DFT results

We ran GGA-PBEsol on ZnHgSeTe (P-4m2, #115) and found that its atomic volume is 28.2 Å³/atom.
When CdRbCO3F (P-6m2, #187) (using the KCdCO3F cell parameters) is calculated with HSE06@PBE, the calculated band gap is 3.74 eV. In experiments on unstrained CdRbCO3F (P-6m2), the optical gap is 5.05 eV (powder, diffuse reflectance).